Calculated properties

Calculations on a neutral In vacancy (site 2 of 2) in ZnIn2Se4 (space group I-4) (under -1% of biaxial strain in the (001) plane, 35-atom cell) with PBEsol+D3(BJ) yield a net μ_spin per cell of 0.998 μ_B and a maximum local spin moment of 0.130 μ_B. With DFT-PBE, we obtain for the (010) face of InGa2P2As (space group Imm2, no. 44) (12.0 Å thick film) a computed minimum direct band gap of 1.058 eV. Calculations on NiFe3Lu2B4C2 (space group C222, no. 21) with DFT (LDA) yield an avg. distance from Fe to its 4 NNs of 2.062 Å. Calculations on a two-dimensional crystal of BiSbSeTe2 with hybrid DFT (HSE06) (remark: doubtful) yield an electron affinity (EA) of 4.81 eV. Calculations on the point defect Br(Se) in defect chalcopyrite Ga2HgSe4 (1 out of 20) with DFT (r2SCAN) yield a ΔE_sub of 0.80 eV. Calculations on rock-salt TiC (space group Fm-3m) with DFT (LDA) (remark: doubtful: it includes the strain energy of another functional's geometry) yield a formation energy per atom of -0.91 eV/atom. Experiment gives it a formation enthalpy of -183.4 kJ/mol, or -0.9504 eV/atom (298 K). With SevenNet-0 (machine-learned potential), we obtain for Heusler Co2MnGa (space group Fm-3m) a V/N of 11.7 Å3/atom. Calculations on BiNaAsBr (space group R3m, no. 160) with SevenNet-0+D3(BJ) (machine-learned potential) yield a formation energy per atom of -0.77 eV/atom. Calculations on Sb substituting for Si in TiSiC2 (space group P63mc) (25% Sb) with DFT-PBE yield a length of lattice vector a of 3.283 Å, a c lattice constant of 10.79 Å, an average of the 4 shortest interatomic distances from the doping site of 2.160 Å and a volume change per atom of 6.519 %. Calculations on a two-dimensional crystal of BiSb3Se2TeS3 with DFT-PBEsol (remark: doubtful) yield a valence band maximum below the vacuum level of 5.28 eV. Calculations on a (001) surface slab of Ag2Li (film thickness ca. 14 Å, {0001} surface in the underlying hexagonal setting, Au substitution at the outermost Ag positions) with DFT-PBEsol yield a D(E) averaged from about 0.2 eV below to about 0.2 eV above EF of 0.285 states/eV per atom. With DFT-PBEsol, we obtain for a (010) surface slab of FeSb2 (~13 Å thick, outermost Sb replaced by P) a total magnetic moment per atom of 0.19 μ_B/atom. Calculations on the (100) face of Cu5Pd (space group C2/m, no. 12) (12.7 Å thick film) with DFT-PBEsol yield a computed band gap Eg of 0.00 eV. Calculations on a neutral Si vacancy in SnSiGe2 (space group Pmm2) (32-atom cell, from the pure elements) with PET-OMAD-S (machine-learned potential) yield a formation energy E_f of 1.38 eV. With DFT-PBE, we obtain for ZnCdMg2O4 (space group Cm, no. 8) a V/N of 13.3 Å3/atom. With HSE06@PBE, we obtain for the (110) face of SnBeP2 (space group I-42d, no. 122) (3.8 Å thick film) an electron affinity (EA) of 4.15 eV. Calculations on the (11-20) face of MoW2Nb3 (space group P3m1, no. 156) (4.6 Å thick film) with DFT-PBE yield a computed band gap Eg of 0.00 eV. With MACE-MPA-0 (machine-learned potential), we obtain for SnPt4Y4Ge3 (space group P-43m, no. 215) a formation energy per atom of -0.93 eV/atom. Calculations on AlSc2N3 (space group P-3m1, no. 164) with HSEsol yield a computed minimum direct band gap of 3.001 eV. With DFT-PBE, we obtain for the (001) surface of Ta2TiC3 (space group Immm) (9.4 Å film) a surface energy of 3.66 J/m^2. Calculations on the point defect As(In) (q = 0) (next to 1 As and 3 P) in ordered InP0.5As0.5 (space group R3m, no. 160) (32-site supercell, all Δμ = 0 relative to the elemental phases) with MACE-MPA-0 (machine-learned potential) yield a formation energy E_f of 1.53 eV. Calculations on the point defect Vac(Hg) (q = 0) in B2 HgLi (calculated in a cell of 32 atoms) with SCAN yield a D(E) averaged from about 0.4 eV below to about 0.4 eV above EF of 0.307 states/eV per atom. Calculations on the point defect Ge(B) in a sheet of BN (1 out of 16) with DFT-PBE yield a net μ_spin per cell of 1 μ_B and a maximum local spin moment of 0.301 μ_B. With DFT-PBEsol, we obtain for the (100) face of ordered InTe0.5S0.5 (space group Pmn21, no. 31) (6.4 Å thick film) (remark: doubtful: it includes the strain energy of another functional's geometry) a surface energy of 0.41 J/m^2. With RPBE, we obtain for the (100) face of ordered NiGe0.5Si0.5 (space group P21, no. 4) (4.5 Å thick film) (remark: doubtful: it includes the strain energy of another functional's geometry) a surface energy of 0.47 J/m^2. Calculations on the (0001) face of alpha-Co (space group P63/mmc, no. 194) (7.9 Å thick film) with DFT (LDA) yield an E_vac − EF of 4.25 eV. In experiments on it, the work function is 5.1 eV (hcp, (0001) face, 300 K, photoemission). With SevenNet-0 (machine-learned potential), we obtain for PbSiO3 (space group Pm-3m) a formation energy per atom of -1.80 eV/atom. Experiment gives PbSiO3 (phase not stated) a formation enthalpy of -1145.7 kJ/mol (298 K). With r²SCAN+D3(BJ), we obtain for the (110) face of GaAlAu (space group F-43m, no. 216) (6.4 Å thick film) a D(E) averaged from about 0.2 eV below to about 0.2 eV above EF of 0.362 states/eV per atom. With r²SCAN+D3(BJ), we obtain for the point defect Si(Ga) (next to 1 In, 2 S and 1 Se) in Ga4In2Se3S3 (space group Cm, no. 8) (Si doping level: 12.5%) a length of lattice vector a of 19.44 Å, a unit cell dimension b of 3.789 Å, a c lattice constant of 8.276 Å, an average of the 4 shortest interatomic distances from the doping site of 2.329 Å and a volume change per atom of -0.187 %. Calculations on the (11-20) face of WTaN2 (space group P-6m2, no. 187) (5.8 Å thick film) with DFT (r2SCAN) yield an E_vac − EF of 4.61 eV. With r²SCAN+rVV10, we obtain for AlPO4 (space group I-4, no. 82) (ε_biaxial = -1%, strain plane (001)) a computed largest energy gap near the Fermi level of 6.328 eV and a computed HOMO-LUMO gap of 6.328 eV. In experiments on unstrained AlPO4 (phase not stated), the optical gap is 8.1 eV. Calculations on the point defect Vac(Cl) (q = 0) in a sheet of WCu2P2Cl2 (calculated in a cell of 28 atoms) with DFT-PBEsol (remark: doubtful) yield an electron affinity (EA) of 4.62 eV.